Calculated properties

According to OFR2, TaOs₂In (space group Fm3̄m, cubic) has a volume of 16.0 Å³ per atom. According to SevenNet-0 (machine-learned potential), MgSrPdAg (space group R3m) has a volume of 25.1 Å³ per atom. According to PBEsol, ZnAl2O4 spinel (space group Fd-3m) (-1% biaxial strain in the (110) plane) has a volume of 9.3 Å³ per atom. As measured, unstrained ZnAl2O4 (Fd-3m) has a volume of 9.44 Å³/atom (diffraction). According to HSE06, MgAg₂SiS₄ (space group I4̄2m, tetragonal) (at a pressure of 2 GPa) has a volume of 21.1 Å³ per atom. At the MACE-MPA-0 (machine-learned potential) level, Sr2Ni2SiGe5 (space group Amm2) shows a volume of 19.3 Å³ per atom. At the HSE06 level, half-Heusler HfPtGe (space group F-43m) (+1.2% uniaxial strain along [001]) shows a volume of 19.3 Å³ per atom. According to PET-OMat-S (machine-learned potential), NaAg₄I₅ (space group I4/mmm, tetragonal) has a volume of 30.0 Å³ per atom. According to PET-MAD-S 1.6+D3(BJ) (machine-learned potential), BSi2As (space group I-42d) (+0.75% biaxial strain in the (001) plane) has a volume of 16.1 Å³ per atom. According to r2SCAN, Mg₅SSe₃Te (space group R3m, rhombohedral) has a volume of 26.9 Å³ per atom. According to vdW-DF3-opt1, CdHgZn₂Se₄ (space group P4̄2m, tetragonal) has a volume of 25.5 Å³ per atom. At the r2SCAN level, zirconium trialuminide (Al₃Zr) (space group P4/mmm, tetragonal) shows a volume of 17.7 Å³ per atom. As measured, Al3Zr (I4/mmm) has a volume of 17.26 Å³/atom (diffraction). At the PET-OMAD-S (machine-learned potential) level, V₂O (space group P3̄m1, trigonal) (remark: doubtful: it relaxed to a cell whose proportions differ from the given one's by over 8%) shows a volume of 10.4 Å³ per atom.